Computed values

mercuric sulfate (HgSO4) [Pmn21, #31] | DFT-r2SCAN | a 6.628 angstrom | unit cell dimension b 4.796 angstrom | cell length c 4.849 angstrom | calculated density 6.392 g/cc | ⟨dNN⟩ 1.611 angstrom [observed: a = 6.581, b = 4.785, c = 4.821 Å (diffraction, on the paper's own axes), density = 6.47 g/cm³]